| compound | symmetry | case | theory | remark | theoretical minimum direct energy gap [eV] | experiment |
|---|---|---|---|---|---|---|
| FeSi-type RuGe | - | at 1.5 gigapascals | DFT (PBE) | doubtful: the gap is so narrow that the bands may be crossed or inverted | 0.240 | RuGe (B20 cubic, P213) at ambient pressure: band gap 0.15 eV (ceramic, electrical resistivity) |
| Cd5ZnS6 | P3m1 | +1% biaxial strain in the (0001) plane, other dimensions held | DFT (PBEsol) | - | 1.113 | - |
| ordered WS$_{1.5}$Se$_{0.5}$ | No. 31 | - | PBE+D3(BJ) | - | 1.336 | - |
| ordered Mo$_{0.25}$W$_{0.75}$S$_2$ | No. 44 | (001) biaxial strain, ε = +0.8% | GFN1-xTB (tight binding) | - | 1.547 | Mo0.25W0.75S2 (alloy, P63/mmc): band gap 2.27 eV (1 layer, 300 K, scanning tunnelling spectroscopy) |
| Zn$_3$CaO$_4$ | No. 160 | uniaxial ε_[11$\bar{2}$0] = -3.6%, ε$_⊥$ = 0 | HSE06+D4 | - | 2.492 | - |
| pyrargyrite (Ag$_3$SbS$_3$) | - | (0001) biaxial strain, ε = -2.4% | GLLB-SC | - | 1.577 | - |
| InYN$_2$ | No. 166 | - | DFT (PBE) | - | 1.980 | - |
| vacancy-ordered double perovskite Cs$_2$TeCl$_6$ | - | (001) biaxial strain, ε = +2% | DFT (PBEsol) | - | 2.807 | - |
| wurtzite BeTe | No. 186 | - | GW (G0W0@PBE) | - | 3.725 | BeTe (zinc blende, F-43m): smallest direct gap 4.1 eV (300 K, optical reflection) |
| TeI$_2$ | No. 136 | - | hybrid DFT (HSE06) | - | 1.450 | - |
| YAgO$_2$ | No. 194 | - | DFT (PBE) | - | 2.951 | - |
| Si$_5$Ge$_7$ | No. 8 | - | LAK | - | 0.759 | - |